Calculations on LaYAl2O6 [P4/mmm] (-0.8% uniaxial strain along [001]) with SevenNet-l3i5 (machine-learned potential) yield a lowest optical phonon at the zone centre (negative if imaginary) of -157.7 cm⁻¹.
With LDA, we obtain for tetragonal hafnium oxide (at 8 GPa) a lowest optical phonon at the zone centre (negative if imaginary) of 113.9 cm⁻¹, a mean electronic relative permittivity of 5.261, a long-wavelength refractive index (mean over directions) of 2.294 and a birefringence (extraordinary less ordinary index) of -0.083. Measurements on HfO2 (phase not stated) at ambient pressure find an electronic permittivity of 4 (refractive index squared) and a refractive index of 1.95 (infrared).
With GGA-PBE, we obtain for Cu3HgC [No. 221] a lowest optical phonon at the zone centre (negative if imaginary) of 88.90 cm⁻¹.
Calculations on tetragonal lanthanum dicarbide [No. 139] (-0.8% uniaxial strain along [001]) with MACE-MPA-0 (machine-learned potential) yield a lowest optical phonon at the zone centre (negative if imaginary) of 257.0 cm⁻¹.
Calculations on cubic cesium germanium chloride [No. 221] with r²SCAN yield a lowest optical phonon at the zone centre (negative if imaginary) of -150.7 cm⁻¹.
Calculations on Ta2NbN3 [No. 174] with PET-OMAD-S (machine-learned potential) yield a lowest optical phonon at the zone centre (negative if imaginary) of 153.3 cm⁻¹.
With PET-OMAD-S (machine-learned potential), we obtain for LiCaAgAl [No. 216] (at 10 GPa) a lowest optical phonon at the zone centre (negative if imaginary) of 159.3 cm⁻¹.
Calculations on trigonal tellurium [No. 152] with GGA-PBE yield a lowest optical phonon at the zone centre (negative if imaginary) of 82.02 cm⁻¹.
Calculations on SnPbHf2O6 [No. 38] with LDA yield a lowest optical phonon at the zone centre (negative if imaginary) of -102.9 cm⁻¹.
Calculations on quartz (silica) [No. 152] (+2.25% biaxial strain in the (0001) plane, other dimensions held) with non-SCC DFTB (tight binding) yield a lowest optical phonon at the zone centre (negative if imaginary) of 94.33 cm⁻¹.
Calculations on RbAgI2 [No. 164] (at 3 GPa) with GGA-PBEsol yield a lowest optical phonon at the zone centre (negative if imaginary) of 64.62 cm⁻¹.
With LDA, we obtain for chalcopyrite AgAlSe2 [I-42d] (on the lattice of AgGaSe2) a lowest optical phonon at the zone centre (negative if imaginary) of 17.61 cm⁻¹.
Calculations on Cd2STe [No. 156] (+3% biaxial strain in the (0001) plane) with Stillinger-Weber (force field) yield a lowest optical phonon at the zone centre (negative if imaginary) of 71.22 cm⁻¹.
With optB88-vdW, we obtain for RuO2 [P42/mnm] (-0.5% uniaxial strain along [001]) a lowest optical phonon at the zone centre (negative if imaginary) of 160.9 cm⁻¹.
With PET-OMAD-S (machine-learned potential), we obtain for InAl2BP4 [No. 156] (-0.75% uniaxial strain along [0001]) a lowest optical phonon at the zone centre (negative if imaginary) of 47.95 cm⁻¹.
Calculations on ZnSiN2 (zinc silicon nitride) [No. 160] (at 3 GPa) with PBE+D3(BJ) yield a lowest optical phonon at the zone centre (negative if imaginary) of 160.8 cm⁻¹.
With GGA-PBEsol, we obtain for wurtzite silicon carbide (-1.5% uniaxial strain along [11-20]) a lowest optical phonon at the zone centre (negative if imaginary) of 251.5 cm⁻¹.
Calculations on Sc2TiBiO6 [R3] with MACE-MPA-0 (machine-learned potential) yield a lowest optical phonon at the zone centre (negative if imaginary) of 66.08 cm⁻¹.
Calculations on Zn2AsBr [R3m] with LDA yield a lowest optical phonon at the zone centre (negative if imaginary) of 32.15 cm⁻¹.
With PBE+D3(BJ), we obtain for cubic rubidium zinc fluoride a lowest optical phonon at the zone centre (negative if imaginary) of 116.7 cm⁻¹, a mean electronic relative permittivity of 2.488, a long-wavelength refractive index (mean over directions) of 1.577 and a birefringence (extraordinary less ordinary index) of 0.000. When it is measured, the refractive index is 1.508 (powder, at 589 nm, grain immersion).
Calculations on beta-NiZn [No. 221] (-1.2% uniaxial strain along [001]) with GGA-PBE yield a lowest optical phonon at the zone centre (negative if imaginary) of 233.5 cm⁻¹.
Calculations on LuScAl2O6 [No. 225] with MACE-MPA-0 (machine-learned potential) yield a lowest optical phonon at the zone centre (negative if imaginary) of -348.1 cm⁻¹.
Calculations on wurtzite lithium chloride with GGA-PBE yield a lowest optical phonon at the zone centre (negative if imaginary) of 74.86 cm⁻¹, a mean electronic relative permittivity of 2.447, a long-wavelength refractive index (mean over directions) of 1.564 and a birefringence (extraordinary less ordinary index) of 0.006. Experiment gives LiCl (Fm-3m) an electronic permittivity of 2.75 (optical). Experiment gives LiCl (NaCl type, Fm-3m) a refractive index of 1.662 (at 589 nm, 291 K).
With MACE-MPA-0+D3(BJ) (machine-learned potential), we obtain for BiSb5Se6 [No. 156] a lowest optical phonon at the zone centre (negative if imaginary) of 22.43 cm⁻¹.
Calculations on AlPS4 [P-42c] with PBE+D3(BJ) yield a lowest optical phonon at the zone centre (negative if imaginary) of 69.41 cm⁻¹, a mean electronic relative permittivity of 4.650, a long-wavelength refractive index (mean over directions) of 2.156 and a birefringence (extraordinary less ordinary index) of -0.023.
Calculations on HfGeO4 [I-4m2] (at 6 GPa) with SevenNet-0+D3(BJ) (machine-learned potential) yield a lowest optical phonon at the zone centre (negative if imaginary) of 133.3 cm⁻¹.
Calculations on MgInGaO4 [R3m] (on the lattice of CdInGaO4) with SevenNet-l3i5+D3(BJ) (machine-learned potential) yield a lowest optical phonon at the zone centre (negative if imaginary) of 90.42 cm⁻¹.
With GGA-PBEsol, we obtain for BaSrZrPbO6 [F-43m] a lowest optical phonon at the zone centre (negative if imaginary) of -158.1 cm⁻¹.
Calculations on AuScSe2 [P3m1] with GGA-PBEsol yield a lowest optical phonon at the zone centre (negative if imaginary) of 65.26 cm⁻¹.
With MACE-MPA-0+D3(BJ) (machine-learned potential), we obtain for Sr2HfZrO6 [No. 83] a lowest optical phonon at the zone centre (negative if imaginary) of 36.74 cm⁻¹.
With GGA-PBE, we obtain for α-lithium nitride (remark: doubtful) a lowest optical phonon at the zone centre (negative if imaginary) of -85.35 cm⁻¹, a mean electronic relative permittivity of 5.924 and a long-wavelength refractive index (mean over directions) of 2.434. Experimentally, it has a refractive index of 2.12 (at 589 nm, only one index listed).
Calculations on NiSi2 (nickel disilicide) [No. 225] (-3% uniaxial strain along [001]) with r²SCAN yield a lowest optical phonon at the zone centre (negative if imaginary) of 318.9 cm⁻¹.